Computed values

## Al₆Sb₅Bi [P4̄m2]
DFT (PBE) results
compression modulus: 48 GPa

## silicon(IV) oxide [P6₂22], pressure: 10 GPa
DFT (PBE) results
a-axis lattice constant: 4.979 Å
unit cell dimension c: 5.552 Å
mass density: 2.510 g cm⁻³
mean NN distance: 1.608 Å
shortest O–neighbor distance in the first coordination shell: 1.608 Å
d_max from O to its first coordination shell: 1.608 Å
measured: SiO2 (β-quartz, P6222) at ambient pressure: a = 5.01, c = 5.47 Å, density = 2533 kg/m³ (high-temperature phase)

## Th₂SbN₂ [I4/mmm], pressure: 2 GPa
r2SCAN meta-GGA results
N(E) within ~0.2 eV of E_F: 0.201 states/eV per atom

## CdSnH₃F₃ [Pmmm]
SevenNet-l3i5 (machine-learned potential) results
remark: without LO-TO splitting
maximum zone-center phonon frequency (no LO-TO splitting): 1589 1/cm

## Ga₃AlB₂N₆ [Cm], pressure: 2.5 GPa
r2SCAN meta-GGA results
atomic volume: 9 Å³/atom

## CdSeMoO₆, atomically thin sheet, biaxial strain ε_∥ = +1.5%
HSE06@PBE results
CBM depth below vacuum: 4.6 eV

## Zr2N2S [P63/mmc], +1.5% shear strain between [1-100] and [11-20]
HSE06@PBE results
calculated VBM–CBM gap: 1.6 eV
measured: Zr2N2S (P63/mmc): optical gap = 2.9 eV (film, nanostructure, 99 nm, ellipsometry)

## NaHg₂ [Fd3̄m], pressure: 2.5 GPa
revPBE results
remark: doubtful
N(E) within ~0.2 eV of E_F: 0.353 states/eV per atom

## Lu₂In₃Sn₃ [Pmm2]
WC results
E_form: -0.4 eV per atom

## SrFeNO₂ [P4/mmm]
DFT (PBE) results
a-axis lattice constant: 3.995 Å
unit cell dimension c: 3.617 Å
mass density: 5.449 g cm⁻³
mean NN distance: 2.061 Å

## AgCNS [P63mc]
DFT (PBEsol) results
frequency of the lowest Γ-point optical mode (negative values denote imaginary frequencies): 14.87 1/cm

## antifluorite Mg2Sn [Fm-3m], on the lattice of Mg2Pb
DFT-LDA results
remark: doubtful
N(E) within ~0.2 eV of E_F: 0.109 states/eV per atom